Computed values

## LiCuGa2Te4 (space group I-4), neutral Cu vacancy
r2SCAN+rVV10 results
net magnetic moment of the vacancy supercell relative to the pristine supercell: 0.00 Bohr magnetons

## Hf2V2C3 (space group R-3m, no. 166), neutral missing C atom, C-rich
r2SCAN results
E_f: 1.86 eV

## Sr2HoTaO6 (space group Fm-3m, no. 225)
r2SCAN results
V/N: 14.4 Å^3/atom

## InGa11Si36C36N12 (space group Cm, no. 8)
r2SCAN results
ΔE_f: -0.38 eV per atom

## TbPt2Be2 (space group I4/mmm), neutral Tb vacancy, Tb-rich
r2SCAN results
E_f: 4.30 eV

## Mn4AlGeC2 (space group P-6m2, no. 187)
r2SCAN+rVV10 results
V/N: 11.1 Å^3/atom

## Mn3WO6 (space group R-3, no. 148)
r2SCAN+U, with HSE06's ε∞ results
highest Γ-point phonon frequency including LO–TO splitting: 806 cm⁻¹

## strontium pyroarsenate (space group C2/m, no. 12)
HSE06 results
calculated minimum direct band gap: 5.61 eV

## rock salt lanthanum monosulfide, no spin
r2SCAN+rVV10 results
V/N: 25.2 Å^3/atom
experiment: LaS (Fm-3m): volume 24.24 Å³/atom (diffraction)

## Mg7Ta16VO48 (space group Fmmm)
HSE06 results
remark: the magnetic order is undecided
largest local moment: 2.16 Bohr magnetons
J_s: 0.04 T

## MnIn7As8S32 (space group I-4, no. 82)
r2SCAN+rVV10 results
D_calc: 3.43 g/cm3
formation energy with respect to competing phases: 102 meV atom⁻¹
cohesive energy (E_coh): 3.32 eV per atom

## SrCo2Al9 (space group P6/mmm), (10-10) surface, no spin
r2SCAN results
WF: 3.58 eV

## Ba2Ta2O7 (space group Cmcm, no. 63)
r2SCAN results
ΔE_f: -3.29 eV per atom

## HfTaAs (space group Pnma, no. 62)
r2SCAN results
K_0: 180 GPa

## Co6H (space group P-31m, no. 162)
r2SCAN results
largest local moment: 1.79 Bohr magnetons
J_s: 1.84 T
abs((N_↑ − N_↓)/(N_↑ + N_↓)) at E_F: 65 %
energy advantage of parallel spin alignment over the best alternative arrangement: 137 meV per magnetic atom

## Rb3(SeH)Se(011) surface (space group P21/c, no. 14)
r2SCAN+rVV10 results
ionisation energy: 2.88 eV

## Na6Si2Se7 (space group C2/c, no. 15)
HSE06 results
calculated electronic band gap: 3.32 eV

## Sr2InRuO6(110) surface (space group C2/m, no. 12)
r2SCAN results
remark: may be polar
surface energy: 1.55 J m-2

## TiV6Mo3 (space group P21/m, no. 11)
r2SCAN results
V/N: 14.3 Å^3/atom

## wurtzite-derived Zn3MoN4(230) surface
r2SCAN results
surface energy: 1.06 J m-2

## IrGe32Si31(210) surface (space group P-43m, no. 215)
r2SCAN results
surface energy: 1.36 J m-2

## NaNb3O6 (space group Immm)
r2SCAN results
ΔE_f: -2.71 eV per atom

## LiCoGa5 (space group P4/mbm, no. 127)
r2SCAN results
V/N: 14.7 Å^3/atom

## Pd2AuBi(210) surface (space group Fm-3m, no. 225)
r2SCAN+rVV10 results
surface energy: 1.21 J m-2